DFT results

Mg4Ta6O19 (I23, no. 197) | r2SCAN+rVV10 | cell volume per atom 11.8 A^3/atom
BaZn(BO3)F (P-6, no. 174) | DFT-r2SCAN | cell volume per atom 13.6 A^3/atom [experiment: volume = 13.59 Å³/atom (diffraction)]
defect chalcopyrite CdIn2Te4 (I-4, no. 82) | r2SCAN+rVV10 | cell volume per atom 35.4 A^3/atom [experiment: volume = 34.10 Å³/atom (diffraction)]
Pd5BiSe (P4/mmm) | DFT-r2SCAN | cell volume per atom 17.5 A^3/atom
SrCa6O(PO4)4 (R-3m, no. 166) | DFT-r2SCAN | cell volume per atom 12.8 A^3/atom
VXe15N16H16O48F32 (Cm, no. 8) | DFT-r2SCAN | cell volume per atom 15.4 A^3/atom
AgIn3As2Se2 (P-4m2) | r2SCAN+rVV10 | cell volume per atom 27.9 A^3/atom
Tl2ZnSnS4 (I-42m, no. 121) | r2SCAN+rVV10 | cell volume per atom 24.3 A^3/atom
LiIn2AsTe2 (I-4m2, no. 119), non-spin-polarized | DFT-r2SCAN | cell volume per atom 31.5 A^3/atom
Zr6ON2 (P42/mnm) | DFT-r2SCAN | cell volume per atom 16.1 A^3/atom
Cu2InAlSe4 (I-4, no. 82) | HSE06+D3 | cell volume per atom 22.3 A^3/atom
GdMo5O8 (P21/c, no. 14) | DFT-r2SCAN | cell volume per atom 11.4 A^3/atom
SrTaRh2 (P4/mmm) | DFT-r2SCAN | cell volume per atom 19.5 A^3/atom
ScAu2 (I4/mmm) | DFT-r2SCAN | cell volume per atom 18.3 A^3/atom
ZrNb2C2 (R-3m, no. 166) | DFT-r2SCAN | cell volume per atom 13.7 A^3/atom
Rb5O2 (C2/m, no. 12) | r2SCAN+rVV10 | cell volume per atom 42.9 A^3/atom
CsNb12S16 (P-3, no. 147), non-spin-polarized | DFT-r2SCAN | cell volume per atom 19.2 A^3/atom
CaZn2(PO4)2 (P-1, no. 2) | DFT-r2SCAN | cell volume per atom 12.7 A^3/atom
Hf15Ti16NiAl16 (P-3m1, no. 164), non-spin-polarized | DFT-r2SCAN | cell volume per atom 17.9 A^3/atom
Zn36C (P-3m1, no. 164), non-spin-polarized | DFT-r2SCAN | cell volume per atom 14.4 A^3/atom
YAgO2 (P63/mmc, no. 194) | DFT-HSE06 | cell volume per atom 16.5 A^3/atom
Ga4GeSb2Te (I-4, no. 82) | r2SCAN+rVV10 | cell volume per atom 27.3 A^3/atom
Ho4Te3S4 (C2/m, no. 12) | r2SCAN+rVV10 | cell volume per atom 26.9 A^3/atom
Li2CoSnO4 (P2/m) | r2SCAN+U | cell volume per atom 9.9 A^3/atom